First-principles data

Task: estimate the DFT (r2SCAN) result for C15 Cr2Nb (under uniaxial strain of -1% in the [110] direction).
Answer: V/N 13.6 Å^3/atom
Measurements on unstrained Cr2Nb (Fd-3m) find a volume of 14.13 Å³/atom (diffraction).

Q: What does SevenNet-0 (machine-learned potential) give for Pd3Fe8Mn in Pmmm, #47?
A: The V/N is 12.9 Å^3/atom.

Task: estimate the DFT (r2SCAN) result for Bi4Lu2O9 in C2/m, #12.
Answer: D_calc 9.672 g/cc, average nearest-neighbor distance 2.204 Å, a-axis length 17.84 Å, lattice parameter b 3.861 Å, lattice parameter c 6.705 Å and ∠(a, c) of the conventional cell 98.75 °

Q: What does DFT-PBEsol give for VPt4 in C2/m?
A: The D_calc is 19.00 g/cc, the average nearest-neighbor distance is 2.702 Å, the a-axis length is 8.691 Å, the lattice parameter b is 3.845 Å, the lattice parameter c is 6.147 Å and the ∠(a, c) of the conventional cell is 135.0 °.

Q: What does DFT-PBEsol give for Sn3CoMn2 in Cmmm, #65?
A: The net spin moment is 0.81 Bohr magnetons per atom.

Q: What does HSE06+D3 give for C8H10Se4 in P2_1, #4?
A: The calculated minimum direct energy gap is 2.483 eV.

Task: estimate the DFT (LDA) result for PdSrGe3 in I4mm, #107.
Answer: V/N 19.6 Å^3/atom

Task: estimate the hybrid DFT (HSE06) result for FeTlSe2 in C2/m, #12 (under uniaxial strain of -2% in the [010] direction) (remark: not the ground state; doubtful: this method may have relaxed the cell to another structure than the given one).
Answer: mean density of states in a window of roughly ±0.2 eV centred on EF 0.170 states/eV per atom

Task: estimate the MACE-MPA-0 (machine-learned potential) result for Al4RuRh2 in R3m, #160.
Answer: enthalpy of formation -0.39 eV per atom

Task: estimate the HSEsol result for Al5NiCoRu3 in P4mm, #99 (at 8 gigapascals).
Answer: mean density of states in a window of roughly ±0.2 eV centred on EF 0.309 states/eV per atom

Task: estimate the DFT (r2SCAN) result for ordered Mg0.8Zn0.2Te in R3m, #160.
Answer: enthalpy of formation -0.95 eV per atom

Task: estimate the hybrid DFT (HSE06) result for In4AuCoLa12 in P-62m, #189.
Answer: enthalpy of formation -0.37 eV per atom